Calculated properties

DFT (PBEsol) run on BeZn4SeTe4 (Imm2) finished: Θ_D (elastic) = 248.4 K
DFT-LDA run on tetragonal AuInSc2 (P4/mmm), under 2 GPa pressure (remark: doubtful; without LO-TO splitting) finished: highest optical phonon frequency at Γ = 244 cm-1
LDA+U run on trigonal Bi2CoO6 (P-31m) finished: DOS near E_F (about ±0.2 eV) = 0.185 states/eV per atom, spin polarization near the Fermi level = -93.13 %, max. atomic spin moment m_s = 2.667 Bohr magnetons
optB88-vdW run on tetragonal Br2Cl4HfK2 (I4/m) (remark: doubtful) finished: hole effective mass m_h* harmonically averaged over directions = 1.981 m_0
HSEsol run on orthorhombic CaO8TeZr2 (Cmmm), +1.5% (001) biaxial strain finished: atomic volume = 12.7 Å^3/atom
r2SCAN meta-GGA run on δ-tungsten mononitride (P-6m2), +2% (10-10) biaxial strain finished: lowest zone-center optical phonon frequency (negative if imaginary) = 420.2 cm-1
HSE06 hybrid DFT run on monoclinic Au2HgS3SnTe (Cm) (remark: doubtful: it includes the strain energy of another functional's geometry) finished: ΔE_f = -0.14 eV atom⁻¹
HSE06 hybrid DFT run on orthorhombic Ca2SrZn2 (Cmmm) finished: lowest zone-center optical phonon frequency (negative if imaginary) = 67.74 cm-1
HSE12 run on hexagonal C2CuGaZr4 (P-6m2) finished: DOS near E_F (about ±0.2 eV) = 0.353 states/eV per atom
MACE-MPA-0 (machine-learned potential) run on trigonal As2BiLu3 (P-3m1) finished: lowest zone-center optical phonon frequency (negative if imaginary) = 65.09 cm-1
r2SCAN meta-GGA run on trigonal AuCoIn3 (P3m1), under 9 GPa pressure finished: phonon-induced electrical resistivity parallel to the basal plane at room temperature = 6.808 μΩ·cm, phonon contribution to the c-axis resistivity at room temperature = 13.74 μΩ·cm, electron-phonon mass enhancement parameter λ = 0.131, conduction-electron mean free path at room temperature = 23.83 nm
optB88-vdW run on Au2Cd3 (R-3m) finished: theoretical bandgap energy = 0.00 eV
r2SCAN meta-GGA run on KHS (P21/m), +2.4% biaxial strain in the (001) plane, other dimensions held (remark: without LO-TO splitting) finished: highest optical phonon frequency at Γ = 2651 cm-1
DFT (PBEsol) run on trigonal CsKSSe (P3m1) finished: elastic constant C33 = 19.77 GPa, elastic constant C44 = 10.19 GPa, Poisson's ratio ν_H in the Hill approximation = 0.288, longitudinal sound velocity v_l (polycrystalline) = 2.892 km s⁻¹, transverse sound velocity v_t of the polycrystalline aggregate = 1.578 km s⁻¹, Θ_D (elastic) = 158.5 K
WC run on tetragonal Al3GaP2Sb2 (P-4m2) finished: hole effective mass m_h* harmonically averaged over directions = 0.202 m_0
MACE-MPA-0 (machine-learned potential) run on RbScCdBr6 (P312) finished: lowest zone-center optical phonon frequency (negative if imaginary) = 30.17 cm-1
HSE06 hybrid DFT run on cubic magnesium hexafluorozirconate finished: theoretical minimum vertical band gap = 9.167 eV
PBEsol+D4 run on CsK2OI (P4/mmm) finished: atomic volume = 32.1 Å^3/atom
DFT (PBEsol) run on monoclinic F4SbTl (C2) (remark: doubtful: it relaxed to a cell whose proportions differ from the given one's by over 8%) finished: atomic volume = 19.5 Å^3/atom [measured: F4SbTl (P21/c): volume 18.04 Å³/atom (diffraction)]
PBEsol+DMFT run on orthorhombic CuFe3Ge2Ni2 (Fmmm) finished: max. long-lived d moment (PM state) = 1.809 Bohr magnetons, largest instantaneous d-electron local moment = 2.318 Bohr magnetons
HSE06 hybrid DFT run on Ir2Al3 (I4/mmm) finished: lowest zone-center optical phonon frequency (negative if imaginary) = 113.9 cm-1
r2SCAN meta-GGA run on trigonal KLiO2Zn (P3m1) finished: a-axis lattice constant = 3.349 Å, unit-cell edge length c = 6.465 Å, crystal density = 3.791 g/cm3, average distance from each atom to its closest neighbor = 2.117 Å
DFT (PBEsol) run on tetragonal Mg4PdSn (I422), using the Mg4PdAl cell parameters (remark: without LO-TO splitting) finished: highest optical phonon frequency at Γ = 293 cm-1
BEEF-vdW run on triclinic Ga4S3Se2Te (P1) finished: atomic volume = 25.9 Å^3/atom